Simulation summary

Calculations on rhombohedral Ti<sub>2</sub>VTa<sub>2</sub>C<sub>5</sub> in #166 with PET-MAD-S 1.6 (machine-learned potential) yield a Hill shear modulus of 159.2 GPa, an E<sub>Hill</sub> of 390.3 GPa, a C<sub>11</sub> of 440.6 GPa, a C<sub>12</sub> of 118.8 GPa, a C<sub>13</sub> of 156.5 GPa and a C<sub>33</sub> of 387.0 GPa.
With r2SCAN, we obtain for orthorhombic In<sub>3</sub>GaSe<sub>4</sub> in #65 (+3% uniaxial strain along [001]) a longest Ga bond length in the first coordination shell of 2.978 angstrom and an average Poisson strain of -1.125 %.
Calculations on orthorhombic BaHfInSi<sub>2</sub> in #65 (at 1 GPa) with PBE yield a unit-cell parameter a of 10.86 angstrom, a cell length b of 11.44 angstrom, a length of lattice vector c of 3.878 angstrom, a mass per unit volume of 6.710 g/cc, a nearest-neighbor distance averaged over all atoms of 2.765 angstrom and a shortest Si–neighbor distance in the first coordination shell of 2.346 angstrom.
When InN (F-43m) is measured, the highest zone-centre phonon is 457 cm⁻¹ (film, Raman scattering). Calculations on rock-salt indium nitride (+1.6% biaxial strain in the (001) plane) with PBEsol (remark: without LO-TO splitting) yield a highest phonon wavenumber at q = 0 (without LO–TO splitting) of 331 cm-1.
Calculations on monoclinic RbLaHfZrO<sub>6</sub> in #8 (+3% shear strain between [010] and [001]) with PBE yield a calculated E<sub>g</sub> of 3.20 eV.
Calculations on tetragonal RuNiAl<sub>2</sub> in #123 with rSCAN yield a near-Fermi-level density of states (DOS, window half-width ≈ 0.2 eV) of 0.329 states/eV per atom and a mean Fermi speed of 5.580 10⁵ m/s.
With PET-OMat-S (machine-learned potential), we obtain for a 2D sheet of Ga<sub>2</sub>SeS (-1% biaxial strain in its plane) a minimum optical phonon frequency ω<sub>min</sub> at the Γ point (imaginary modes negative) of 60.97 cm-1.
With PET-OMAD-S (machine-learned potential), we obtain for hexagonal SnSeTe in #186 (remark: doubtful: it includes the strain energy of another functional's geometry) an E<sub>form</sub> of -0.09 eV/atom.
With PET-OMat-S (machine-learned potential), we obtain for monoclinic Pb<sub>2</sub>Sn<sub>2</sub>Se<sub>3</sub>Te<sub>3</sub> in #8 (remark: doubtful: it includes the strain energy of another functional's geometry) an E<sub>form</sub> of -0.27 eV/atom.
With PBEsol, we obtain for rhombohedral Ga<sub>6</sub>AlAs<sub>7</sub> in #160 (-3% uniaxial strain along [1-100]) a mean atomic volume of 22.4 A^3/atom.
Calculations on trigonal GeTiO<sub>4</sub> in #149 with r2SCAN (remark: doubtful) yield a directionally averaged hole effective mass (harmonic mean) of 2.542 m_e.
Calculations on Ba2BiTaO6 in P4/mmm with r2SCAN yield a unit-cell parameter a of 4.289 angstrom, a length of lattice vector c of 8.629 angstrom, a mass per unit volume of 7.956 g/cc, a nearest-neighbor distance averaged over all atoms of 2.255 angstrom, a shortest Bi–neighbor distance in the first coordination shell of 2.145 angstrom and a longest Bi bond length in the first coordination shell of 2.390 angstrom.